Calculated properties

formula; symmetry; system; functional; remark; result; experimental value
ZrHfCSi; -; (110) surface slab, ~12 Å thick, indexed on the ordered crystal's axes, outermost Si replaced by Ti; HSE06; doubtful; vacuum work function 3.1 eV; -
Pd3AgPt8Ge4; Cm, #8; -; r2SCAN; -; "density of electronic states g(E) within roughly 0.4 eV on either side of the Fermi level 0.316 states/eV per atom; mixing energy relative to Pt2PdGe and Pt2AgGe in the C2/m structure 1.813 meV atom⁻¹"; -
TlLi; Pm-3m, #221; (110) surface, 16.9 Å thick film; mBEEF; -; vacuum work function 3.7 eV; -
SnPb4S3Se2; Imm2, #44; (100) surface, 8.4 Å thick film; HSE06; -; E_vac − E_CBM 3.3 eV; -
LuLiS2; R-3m, #166; neutral oxygen interstitial (O(i)), 28-site supercell; B3PW91; -; "calculated maximum gap around the Fermi energy 3.443 eV; calculated highest occupied to lowest unoccupied eigenvalue gap 3.443 eV"; -
Sr2Li4AsPH2; Amm2, #38; -; r2SCAN; -; "polycrystalline P-wave velocity 5.229 km/s; isotropic aggregate VS 3.244 km/s; Debye temperature from elastic constants 415.6 K"; -
Hf4CN; I41md, #109; -; PET-MAD-S 1.6 (machine-learned potential); -; "C11 357.4 GPa; C12 87.03 GPa; C13 95.88 GPa; C33 355.8 GPa; C44 141.5 GPa"; -
NbS2Br2; -; bromine-site iodine (I(Br)) in a sheet, 1 of 12 replaced; HSE06; -; "a-axis length 6.706 Å; lattice constant b 11.37 Å; vertical distance between the top and bottom atoms 4.072 Å; average distance from the dopant site to its 2 nearest neighbors 2.942 Å; change in the in-plane area per atom 0.908 %"; -
Sn3PtBa; I4mm, #107; neutral antisite platinum on the tin sublattice (Pt(Sn)) (9-fold site), 25-site supercell; r²SCAN+rVV10+SOC; -; density of electronic states g(E) within roughly 0.4 eV on either side of the Fermi level 0.364 states/eV per atom; -
Ga3PdSc4; Pmm2, #25; neutral vacant gallium site (Va(Ga)) (site 1 of 3), 32-site supercell; PBEsol; -; density of electronic states g(E) within roughly 0.4 eV on either side of the Fermi level 0.831 states/eV per atom; -
MoTiS2Te2; P-6m2, #187; -; r²SCAN+D3(BJ); -; "a-axis length 3.435 Å; c 12.87 Å"; -
indium(I) selenide; Cmcm, #63; (001) surface, 9.0 Å thick film; LDA; -; density of electronic states g(E) within roughly 0.2 eV on either side of the Fermi level 0.336 states/eV per atom; -
In4NAs3; Amm2, #38; -; r2SCAN; -; "a-axis length 4.109 Å; lattice constant b 8.280 Å; c 11.68 Å"; -
B19′ TiNi; -; (001) surface, 13.9 Å thick film; LDA; -; density of electronic states g(E) within roughly 0.2 eV on either side of the Fermi level 0.896 states/eV per atom; -
RbC; Pnma, #62; (010) surface, 4.7 Å thick film; HSE06; -; calculated VBM–CBM gap 3.0 eV; -
chalcopyrite cadmium germanium arsenide; -; cadmium-site strontium (Sr(Cd)), 1 of 8 replaced; r2SCAN; -; "a-axis length 6.091 Å; c 11.20 Å; average distance from the dopant site to its 4 nearest neighbors 2.895 Å; volumetric strain based on volume per atom 2.689 %"; -
Ga2InAg8; Cm, #8; -; optB88-vdW; -; density of electronic states g(E) within roughly 0.4 eV on either side of the Fermi level 0.284 states/eV per atom; -
InRh2Y2; Immm, #71; -; SevenNet-l3i5 (machine-learned potential); -; lowest zone-center optical phonon frequency (negative if imaginary) 79.63 1/cm; -
Ca2CdBi2; Cmc21; -; MACE-MPA-0 (machine-learned potential); without LO-TO splitting; highest optical phonon frequency at Γ 200 1/cm; -
Pt2Fe2V; -; (001) surface slab, approximately 8 Å in thickness, {110}-oriented with respect to the parent tetragonal axes; LDA; doubtful; magnetization M 0.8 μ_B/atom; -
indium(III) bromide; C2/m, #12; -; HSE06+D3; -; V/N 33 Å3/atom; volume 30.33 Å³/atom (diffraction)
1T'-tantalum ditelluride; -; tantalum-site lanthanum (La(Ta)) (site 1 of 2), 1 of 9 replaced; TM; doubtful: it includes the strain energy of another functional's geometry; energy of substitution -0.2 eV; -
gadolinium manganite; Pnma, #62; (100) surface, 11.1 Å thick film; HSE12; not the ground state; VBM depth below vacuum 5.6 eV; -
Ga3Ag3Mg; -; (10-11) surface slab, ~13 Å thick, indexed on the ordered crystal's axes, outermost Ag replaced by Cu; PBEsol; doubtful; density of electronic states g(E) within roughly 0.2 eV on either side of the Fermi level 0.291 states/eV per atom; -